DFT results

Q: What does GW (G0W0 from PBE) give for ordered Sn$_{0.5}$Ge$_{0.5}$O$_{2}$ (space group Cmmm)?
A: The calculated band gap is 2.70 eV.

Task: estimate the SCAN result for TaWS$_{2}$Se$_{2}$ (space group P3m1) (constrained to the WReS$_{2}$Se$_{2}$ lattice).
Answer: calculated band gap 0.00 eV

Task: estimate the DFT-PBE result for Al$_{2}$YLuO$_{6}$ (space group Fm$\bar{3}$m).
Answer: calculated band gap 3.06 eV

Task: estimate the DFT-HSE06 result for TiO$_{2}$ (space group P3$_{2}$21).
Answer: calculated band gap 5.07 eV
Experimentally, TiO2 (anatase, I41/amd) has a band gap of 3.2 eV (bulk).

Q: What does HSE06@PBE give for HfZrGe2O8 (space group I-4)?
A: The calculated band gap is 5.79 eV.

Task: estimate the PBE0@PBE result for NbLaBa$_{2}$S$_{6}$ (space group C2/m).
Answer: calculated band gap 2.54 eV

Task: estimate the r2SCAN+D3(BJ) result for Ge$_{11}$Sn$_{3}$ (space group Cm).
Answer: calculated band gap 0.00 eV

Task: estimate the DFT-PBEsol result for Zn$_{2}$CaNSb (space group Pmmm).
Answer: calculated band gap 0.00 eV

Q: What does DFT-PBE give for GaAuScHf (space group F$\bar{4}$3m)?
A: The calculated band gap is 0.00 eV.

Q: What does r2SCAN+D3(BJ)-ATM+SOC give for CuPTe2 (space group R-3m)?
A: The calculated band gap is 0.00 eV.

Q: What does RPBE give for Sn$_{3}$La$_{2}$SrO$_{9}$ (space group P$\bar{3}$m1)?
A: The calculated band gap is 0.00 eV.

Q: What does PW91 give for ordered Hf$_{0.25}$Ti$_{0.75}$O$_{2}$ (space group P$\bar{4}$m2)?
A: The calculated band gap is 2.04 eV.

Q: What does GW (G0W0 from PBE) give for ordered Sn$_{0.5}$Si$_{0.5}$O$_{2}$ (space group Pmn2$_{1}$) (+1.5% (100) biaxial strain)?
A: The calculated band gap is 3.71 eV.

Q: What does DFT-PBEsol give for MnTe (space group P6$_{3}$/mmc) (-1.5% (0001) biaxial strain)?
A: The calculated band gap is 0.00 eV.
In the lab, MnTe (P63/mmc) shows a band gap of 1.3 eV (roughly, an indirect gap, at liquid-helium temperature, on a bulk sample).

Q: What does PBE+D3(BJ) give for InGaS2 (space group P-6m2) (-2.25% uniaxial strain along [1-100])?
A: The calculated band gap is 1.17 eV.

Task: estimate the PBE+D3(BJ) result for ordered Al$_{0.5}$In$_{0.5}$CuO$_{2}$ (space group P$\bar{3}$m1) (-2.4% equibiaxial strain in (0001), other strain components zero).
Answer: calculated band gap 0.63 eV